Simulation summary

Li3Sb in Pm-3n, No. 223 by GGA-PBE => volume 18 Å³/atom; vs expt.: Li3Sb (Fm-3m): volume = 17.75 Å³/atom (diffraction)
V6ZnP in Pm-3, No. 200 by GGA-PBE => volume 13 Å³/atom
HgSi2Cl6 in R-3, No. 148 by r2SCAN+D4 => volume 27 Å³/atom
Ta2Ni2SiP in P21/m by GGA-PBE => volume 13 Å³/atom
NaPH2 in P42/mnm by r²SCAN => volume 18 Å³/atom
LuCu3ZnS4 in Pmc21 by r²SCAN => volume 18 Å³/atom
PdF2 in Im-3m by r²SCAN => volume 17 Å³/atom; vs expt.: PdF2 (P42/mnm): volume = 13.64 Å³/atom (diffraction)
Mn2Ni2GeSb in P-4m2 by r²SCAN => volume 16 Å³/atom
LiEuN in P4_2/mmc, No. 131 by r²SCAN => volume 16 Å³/atom
CsGaSe2 in C2/c, No. 15 by r²SCAN => volume 35 Å³/atom
RbIF6 in Fm-3m, No. 225 by r²SCAN => volume 28 Å³/atom
KCuCoS2 in Cccm, No. 66 by GGA-PBE => volume 19 Å³/atom